With PET-MAD-S 1.6 (machine-learned potential), we obtain for CdMgPF (P-6m2) a lowest ω_opt(Γ) (< 0 if imaginary) of -199.5 cm-1. With LDA, we obtain for CSi2N4 (P2_1/m) (uniaxial [010] strain of +2%) a volume per atom of 9.0 Å3/atom. Calculations on NiSi2 (Fm-3m) (uniaxial [111] strain of -1%) with PET-OMAD-S (machine-learned potential) (remark: without LO-TO splitting) yield an ω_max(Γ) of 326 cm-1. Calculations on Ge2In2STe4 (Cm) (pressure: 8 GPa) with MACE-MPA-0 (machine-learned potential) yield a volume per atom of 24.7 Å3/atom. With r2SCAN, we obtain for BiVO3 (R3m) (remark: doubtful: it includes the strain energy of another functional's geometry) a ΔEf of -1.90 eV atom⁻¹. Calculations on TaNb3Sb4 (C2) with PBEsol yield a ΔEf of -0.17 eV atom⁻¹. With PBE+D3(BJ), we obtain for a 2D sheet of SnGeSb4Te8 (uniaxially strained in-plane by -1.6%, normal to a shortest lattice vector) (remark: doubtful) an ionisation energy of 4.79 eV. With PET-MAD-S 1.6 (machine-learned potential), we obtain for GaNbS4 (R-3m) an elastic constant C44 of 21.44 GPa. Calculations on Li4AsH (I4_1/a) with PET-MAD-S 1.6 (machine-learned potential) yield a ΔEf of -0.60 eV atom⁻¹. Calculations on Pb7C (Amm2) with r2SCAN+SOC yield a D(E) averaged from about 0.2 eV below to about 0.2 eV above EF of 0.418 states/eV per atom. With PBE, we obtain for CoF3 (R-3c) (remark: doubtful) a D(E) averaged from about 0.2 eV below to about 0.2 eV above EF of 0.857 states/eV per atom and a maximum local spin moment of 1.842 Bohr magnetons. Experimentally, it has an ordered moment of 4.4 μB (for Co, 4.2 K). With PBE+U, we obtain for Li5MnF8 (Cmmm) a cell parameter a of 5.669 angstrom, a b-axis lattice constant of 8.930 angstrom and a c of 5.802 angstrom. With rSCAN, we obtain for 4H-ZnS (P6_3mc) (P63mc starting geometry (form 2)) a calculated direct gap Eg,dir of 2.736 eV. Measurements on it find a band gap of 3.85 eV (4H). With PBE+D3(BJ), we obtain for VAsO5 (Pmn2_1) (-0.75% equibiaxial strain in (001)) a cell parameter a of 3.569 angstrom, a b-axis lattice constant of 4.639 angstrom, a c of 11.02 angstrom, a ρ of 3.747 g/cm^3, an average distance from each atom to its closest neighbor of 1.716 angstrom and a minimum distance from O to its nearest neighbors of 1.584 angstrom. With PBEsol, we obtain for La5Pb3Br (P6_3/mcm) a bulk modulus B0 of 55 GPa. Calculations on CsCl-type RhIn with r2SCAN yield a volume per atom of 16.5 Å3/atom. When it is measured, the volume is 16.32 Å³/atom (diffraction). Calculations on GaAl5PAs5 (Cm) (with the lattice vectors of InAl5PAs5) with HSE06@PBE yield a calculated direct gap Eg,dir of 2.209 eV. With BLYP, we obtain for FeBi2SnO6 (Cm) (remark: not the ground state) a calculated E_gap of 0.00 eV. Calculations on a 2D sheet of CrSBr (uniaxially strained in-plane by +2.4%, normal to a shortest lattice vector) with PBE yield an ionisation energy of 5.95 eV. With PBEsol, we obtain for TiNbCo4 (Pmma) (+0.8% equibiaxial strain in (010)) a D(E) averaged from about 0.4 eV below to about 0.4 eV above EF of 1.452 states/eV per atom, a spin polarization around the Fermi energy of -12.10 %, a maximum local spin moment of 0.475 Bohr magnetons, a strain energy of 1.885 meV per atom and a mean biaxial stress (tension positive) of 3.408 GPa. Calculations on Mg3Al2N4 (C2/c) (+3% uniaxial strain along [001]) with PBE yield a volume per atom of 11.3 Å3/atom. Calculations on GeTe2 (P42/mnm) with PBEsol yield a D(E) averaged from about 0.2 eV below to about 0.2 eV above EF of 0.926 states/eV per atom. With GW (G0W0 from LDA), we obtain for rock-salt NaBr a calculated E_gap of 6.52 eV. When it is measured, the band gap is 7.5 eV (NaCl structure, approximate value). Calculations on Hf2ZrSn3N8 (P1) with PBEsol yield a ρ of 7.140 g/cm^3, an average distance from each atom to its closest neighbor of 2.043 angstrom, a cell parameter a of 6.507 angstrom, a b-axis lattice constant of 6.507 angstrom, a c of 6.508 angstrom and an average distance from the Sn site to its 4 nearest neighbors of 2.057 angstrom. With TPSS, we obtain for Pd3Fe (Pm-3m) (with the lattice vectors of Ni3Fe) a total magnetic moment per atom of 0.96 μ_B/atom. When unstrained Pd3Fe (Cu3Au type, Pm-3m) is measured, the saturation moment per atom is 1.1 μB (polycrystal, atomically ordered, extrapolated to 0 K, magnetisation). Calculations on LaAlZrO5 (Amm2) (pressure: 6 GPa) with WC (remark: doubtful) yield a direction-averaged hole mass mh (harmonic mean) of 4.133 mₑ. Calculations on CuS (Fm-3m) (with the lattice vectors of CuSe) with PBEsol yield an average distance from each atom to its closest neighbor of 2.526 angstrom and an average distance from the S site to its 6 nearest neighbors of 2.526 angstrom. Calculations on CaCdBr4 (C2/m) (with the lattice vectors of CaCdCl4) with PBE+D3(BJ) yield an average distance from each atom to its closest neighbor of 2.753 angstrom and an average distance from the Br site to its 3 nearest neighbors of 2.776 angstrom. With PBEsol, we obtain for BaSrPb2O6 (Pmma) (Pmma order with 67% unlike pairs) a direction-averaged hole mass mh (harmonic mean) of 1.632 mₑ and an energy relative to the ordered Imm2 structure of 4.097 meV per atom. Calculations on Sc4AlN5 (I4/mmm) with SevenNet-l3i5+D3(BJ) (machine-learned potential) (remark: without LO-TO splitting) yield an ω_max(Γ) of 744 cm-1. Calculations on β-Si3N4 with PBE+D3(BJ) yield a direction-averaged hole mass mh (harmonic mean) of 0.982 mₑ. With r2SCAN, we obtain for Li2IrGa (F-43m) a D(E) averaged from about 0.2 eV below to about 0.2 eV above EF of 0.276 states/eV per atom and an average band velocity magnitude at EF of 8.707 10⁵ m/s.